Computed values

With DFT (LDA), we obtain for LiAg2SbS4 in I-4 (remark: without LO-TO splitting) a maximum zone-center phonon frequency (no LO-TO splitting) of 424 1/cm.
With Tersoff (force field), we obtain for wurtzite GaN ((10-10) in-plane biaxial strain of +1%) a mean atomic volume of 11.5 Å^3/atom. Experiment gives unstrained GaN (P63mc) a volume of 11.52 Å³/atom (diffraction).
With r2SCAN+SOC, we obtain for LaZn5P in P4/mmm a computed band-gap energy of 0.00 eV.
With SevenNet-0 (machine-learned potential), we obtain for lanthanum silver oxide (LaAgO) in P4/nmm a Hill shear modulus of 9.97 GPa, an E_VRH of 28.26 GPa, a c11 of 93.71 GPa, a c12 of 45.63 GPa, a c13 of 45.25 GPa and a c33 of 62.65 GPa.